compound  space group  case  lab value  functional  remark  result
Li6Mn2GeF18  P321  -  -  PBE+U  -  formation energy per atom -2.9 eV per atom
MoC  P6_3/mmc  -  -  PBEsol+SOC  -  electronic density of states near the Fermi level (within about 0.2 eV) 0.351 states/eV per atom
Al6Ga2P7N  Cm  -  -  GGA-PBE  -  shortest Al–neighbor distance in the first coordination shell 1.953 Å
α-Ti  -  (10-10) biaxial strain, ε = -0.8%  unstrained Ti (P63/mmc): volume 17.66 Å³/atom (diffraction)  PET-MAD-S 1.6 (machine-learned potential)  -  atomic volume 17 Å^3/atom
Au2PdSn  P-6m2  -  -  GGA-PBE  -  atomic volume 22 Å^3/atom
ZrPtSe2Te2  -  2D form, biaxial strain ε∥ = -1.5%  -  GGA-PBEsol  doubtful  E_vac − EF 4.5 eV
MgV2F8  I4/mmm  -  -  PBE+U  -  formation energy per atom -3.3 eV per atom
NbMo5  Cmmm  -  -  GGA-PBEsol  -  lattice constant a 3.150 Å; lattice parameter b 4.471 Å; c 13.35 Å; density 10.12 g/cc; ⟨dNN⟩ 2.700 Å; shortest Mo–neighbor distance in the first coordination shell 2.691 Å